{"formula": "Ag2Al2Te3S", "sg": "C2", "xc": "r²SCAN+rVV10", "mean atomic volume [Å³/atom]": 27.6}
{"formula": "S1 Si1 Te1", "sg": "P21/c", "xc": "HSE06+D3", "mean atomic volume [Å³/atom]": 27.1}
{"formula": "niobium arsenide", "sg": "P-6m2", "xc": "r²SCAN", "mean atomic volume [Å³/atom]": 17.6, "measured": "NbAs (I41md): volume = 17.39 Å³/atom (diffraction)"}
{"formula": "scheelite-type barium molybdate", "xc": "r²SCANh", "mean atomic volume [Å³/atom]": 16.7, "measured": "volume = 16.67 Å³/atom (298 K, diffraction)"}